Calculated properties

## AgSbSe2 in P3m1, at 4 GPa
GGA-PBEsol results
lattice constant a: 4.589 Å
lattice constant c: 5.824 Å
density: 6.059 g/cm³
mean distance to the nearest neighbour: 2.578 Å
shortest distance from Ag to its first shell of neighbours: 2.611 Å
longest distance from Ag to its first shell of neighbours: 2.668 Å
observed: AgSbSe2 (halite, Fm-3m) at ambient pressure: density 6.6 g/cm³

## In2AlGaSb4 in Pm, monoclinic
PET-OMat-S (machine-learned potential) results
bulk modulus: 41 GPa

## Ge2Ga2Te5 in R3m, rhombohedral, biaxially strained by +0.75% in the (0001) plane
rev-vdW-DF2 results
lattice constant a: 4.126 Å
lattice constant c: 50.42 Å
density: 6.183 g/cm³
mean distance to the nearest neighbour: 2.820 Å
shortest distance from Ge to its first shell of neighbours: 2.802 Å
strain normal to the (0001) plane: -0.732 %

## Li2HgGeO4 in C2221, orthorhombic
SevenNet-0+D3(BJ) (machine-learned potential) results
volume: 13 Å³/atom

## Ti3WSi4 in Pmmm, orthorhombic
GGA-PBEsol results
energy of formation: -0.5 eV/atom

## Rb5PBr2 in P4/mmm, tetragonal
PET-MAD-S 1.6+D3(BJ) (machine-learned potential) results
energy of formation: -1.1 eV/atom

## BiAlO3 in R3m, rhombohedral, at a pressure of 2.5 GPa
PBE0@PBE results
theoretical smallest direct gap: 4.672 eV

## AlSb
GGA-PBEsol results
volume: 29 Å³/atom
observed: volume 28.86 Å³/atom (diffraction)

## Mg4GeSiO8 in C2/m, monoclinic, lattice fixed to that of Mg4SnSiO8
r²SCAN results
mean electron mass: 0.35 m_e

## PdAg3 in Pnnm
vdW-DF-cx results
remark: doubtful: it includes the strain energy of another functional's geometry
energy of formation: 0.0 eV/atom

## Ge in I4/mmm, tetragonal
RPBE+SOC results
volume: 26 Å³/atom
observed: Ge (Fd-3m): volume 22.63 Å³/atom (298 K, diffraction)

## TiNiAl2 in I4/mmm, tetragonal
GGA-PBE results
density: 4.694 g/cm³
mean distance to the nearest neighbour: 2.642 Å
lattice constant a: 4.318 Å
lattice constant c: 6.091 Å
mean distance from the Ni site to its 14 nearest neighbours: 2.817 Å

## Na4Mn7CoO16 in P2/m, monoclinic
r²SCAN results
largest spin moment on one atom: 3.800 μB

## PdNiGe2 in Pmn21, orthorhombic, uniaxial strain ∥ [100]: -0.5%
GGA-PBE results
volume: 15 Å³/atom

## ZrReS2Te2 in P-6m2, hexagonal, at a pressure of 0.5 GPa
r2SCAN+D3(BJ) results
lattice constant a: 3.399 Å
lattice constant c: 13.53 Å
density: 7.316 g/cm³
mean distance to the nearest neighbour: 2.663 Å
shortest distance from S to its first shell of neighbours: 2.414 Å
longest distance from S to its first shell of neighbours: 2.414 Å

## Ru5Cu3 in Im-3m, cubic, at a pressure of 2 GPa
GGA-PBEsol results
net moment: 0.4 μB/atom

## GaAl2 in I4/mmm, tetragonal, at a pressure of 7.5 GPa
GGA-PBE results
lowest optical phonon at the zone centre (negative if imaginary): 114.4 cm⁻¹

## InAlP2 in P-4m2
MACE-MPA-0 (machine-learned potential) results
remark: without LO-TO splitting
top optical phonon: 392 cm-1

## NbW3O8 in C222
GGA-PBE results
remark: doubtful: it includes the strain energy of another functional's geometry
energy of formation: -1.9 eV/atom

## SnCdSe2 in R3m, rhombohedral
r²SCAN results
mean electron mass: 0.18 m_e

## Mg4ZnO5 in R-3m, rhombohedral
GGA-PBEsol results
hole mass (harmonic mean over directions): 1.257 m_e

## PbNbO3 in Pm-3m, cubic
GGA-PBE results
volume: 14 Å³/atom

## TiCo in Pm-3m
LDA results
remark: doubtful: it includes the strain energy of another functional's geometry
energy of formation: -0.4 eV/atom
observed: formation enthalpy -82.6 kJ/mol (298 K, direct synthesis calorimetry)

## Cd2Pb3Se2Te3 in Cm, monoclinic
r²SCAN results
energy of formation: -0.5 eV/atom